With r²SCAN+rVV10, we obtain for KSr3H3I4 in Pmm2 an energy of formation of -1.38 eV/atom.
Calculations on BaCl$_{6}$Os in R$\bar{3}$m, no. 166 with DFT-LDA yield a depth of absorption at 30.4 nm by TDDFT of 95.5 nm, a depth of absorption at 58.4 nm by TDDFT of 7.3 nm, a reflectance at 30.4 nm by TDDFT of 0.53 %, a reflectance at 58.4 nm by TDDFT of 17.8 % and a depth of absorption at 30.4 nm over that at 58.4 nm of 13.0.
Calculations on GaNbO3 in R-3 with r2SCAN meta-GGA yield an energy of formation of -2.20 eV/atom.
Calculations on BiF$_{4}$Tl in P4/mmm, no. 123 with HSE06 hybrid DFT yield a calculated band gap of 4.54 eV.
With HSE06 hybrid DFT, we obtain for phosphorus(III) bromide in R$\bar{3}$, no. 148 a calculated band gap of 3.94 eV.
With r2SCAN meta-GGA, we obtain for antimony(III) fluoride in Cmc2$_{1}$, no. 36 an energy of formation of -2.43 eV/atom. Experimentally, SbF3 (Ama2) has a formation enthalpy of -216.6 kcal/mol (298 K).
Calculations on N$_{2}$SiTh$_{2}$ in I4/mmm, no. 139 with r2SCAN meta-GGA yield a volume of 21.1 Å³/atom.
Calculations on RhScZn$_{2}$ in Fm$\bar{3}$m, no. 225 with DFT (PBE) yield a density of 7.45 g/cm³, an energy above competing phases of 71 meV/atom, a cohesive energy of 3.50 eV/atom and a states at Fermi level of 0.80 per eV per atom.
Calculations on B$_{2}$BiLaO$_{6}$ in P1, no. 1 with r2SCAN meta-GGA yield an energy of formation of -2.63 eV/atom.
With the Bethe-Salpeter equation (on r²SCAN's bands, from G0W0's gap), we obtain for sodium calcium sulfate in C2/c, no. 15 (gap: G0W0) a calculated photon energy of the first bright exciton (counted from G0W0's gap) of 8.43 eV.
With DD-r²SCANH with spin-orbit coupling, we obtain for stibnite antimony(III) sulfide a calculated band gap of 1.79 eV. Experimentally, it has a band gap of 1.7 eV (0 K).
Calculations on Ga$_{7}$Ni$_{6}$ in R$\bar{3}$, no. 148 with r2SCAN meta-GGA yield a density of 8.60 g/cm³, a cohesive energy of 4.05 eV/atom and a states at Fermi level of 0.37 per eV per atom.
With r2SCAN meta-GGA, we obtain for B$_{2}$MgN$_{2}$ in R$\bar{3}$m, no. 166 a volume of 7.2 Å³/atom.
Calculations on Br$_{4}$LaLi in I4$_{1}$/a, no. 88 with r²SCAN+rVV10 yield a change of the mean refractive index with pressure of 17.40 10⁻³ per GPa, a largest acousto-optic figure of merit for longitudinal sound of 19.56 10⁻¹⁵ s³/kg and a largest Brillouin figure n⁷p²/ρv of 277 10⁻⁹ m² s/kg.
Calculations on S$_{8}$Sn$_{3}$Ta in P$\bar{3}$m1, no. 164 (wavelength: 633, thickness: 200) with DFT (PBEsol) yield a least plasma energy over polarisations of 0.41 eV, a ratio of the second-greatest to the greatest of the three principal plasma energies of 1, a width of the clear window above the lowest plasmon of 0.00 eV, a reflectance at 633 nm of 35 %, a plasmonic quality −ε1/ε2 at 633 nm of 0.00 and a lightness L* of 64.
With isotropic Eliashberg theory in PBEsol, we obtain for TaTc$_{2}$Zr in Fm$\bar{3}$m, no. 225 a superconducting temperature by isotropic Eliashberg theory of 0.7 K.
Calculations on akimotoite (MgSiO3) in R-3 with r2SCAN meta-GGA yield a static permittivity of 9.2. Measurements on MgSiO3 (phase not stated) find a static permittivity of 6 (ceramic, at 1 MHz).
With r2SCAN meta-GGA, we obtain for iodine dioxide fluoride in C2, no. 5 a volume of 16.4 Å³/atom.
With HSE06 hybrid DFT, we obtain for CaO$_{6}$SrTi$_{2}$ in Pmc2$_{1}$, no. 26 a calculated band gap of 3.86 eV.
With r2SCAN meta-GGA, we obtain for rock-salt zirconium monoarsenide a volume of 20.3 Å³/atom. Experiment gives ZrAs (P63/mmc) a volume of 20.16 Å³/atom (diffraction).
Calculations on LaLuPbS$_{4}$ in Pnma, no. 62 with r2SCAN meta-GGA yield an energy of formation of -1.91 eV/atom.
Calculations on lead(II) telluride in P6$_{3}$/mmc, no. 194 with r²SCAN+rVV10 yield a volume of 34.6 Å³/atom. In the lab, PbTe (Fm-3m) shows a volume of 33.61 Å³/atom (298 K, diffraction).
Calculations on NbO$_{7}$PZr in P$\bar{3}$, no. 147 with r2SCAN meta-GGA yield a net moment of 0.00 μB/atom.
Calculations on Br$_{2}$Ca$_{3}$N$_{2}$Sr in Pm, no. 6 with r2SCAN meta-GGA yield an energy of formation of -1.60 eV/atom.
With r2SCAN meta-GGA, we obtain for Cs$_{2}$CuNbTe$_{4}$ in Fddd, no. 70 an electronic permittivity by r2SCAN of 5.70.
Calculations on InNbS$_{2}$ in P$\bar{6}$m2, no. 187 with r²SCAN+rVV10 yield a volume of 19.7 Å³/atom.
With DFT (PBE), we obtain for BiCsO$_{6}$Zr$_{2}$ in P4/mmm, no. 123 an energy of formation of -2.50 eV/atom.
Calculations on Ni$_{4}$SbSn$_{3}$Zr$_{4}$ in P$\bar{4}$3m, no. 215 with linear response in r²SCAN yield an electron-phonon coupling λ in r2SCAN of 0.14.
With r2SCAN meta-GGA, we obtain for Ge$_{2}$O$_{5}$Pb in C2/c, no. 15 a volume of 12.3 Å³/atom.
With r²SCAN+rVV10, we obtain for Cs2Sn2O3 in Pmmn a density of 5.15 g/cm³, an energy above competing phases of 6 meV/atom and a cohesive energy of 4.06 eV/atom. As measured, Cs2Sn2O3 (orthorhombic, Pnma) has a density of 4.84 g/cm³.
Calculations on CsNaPO3F in P21/m with HSE06 hybrid DFT yield a calculated band gap of 6.25 eV.
With Boltzmann equation in PET-MAD, on a structure that the potential relaxed and DFT didn't, we obtain for barium hafnium sulfide in Pnma, no. 62 (temperature: 300) a share of the lattice thermal conductivity that is tunnelling between modes at 300 K by the Boltzmann equation in a learned potential of 16 %, a share of the heat-carrying phonons' scattering that is by four-phonon collisions at 300 K by the Boltzmann equation in a learned potential of 9 % and a free path beyond which half of the heat is carried at 300 K by the Boltzmann equation in a learned potential of 8.1 nm.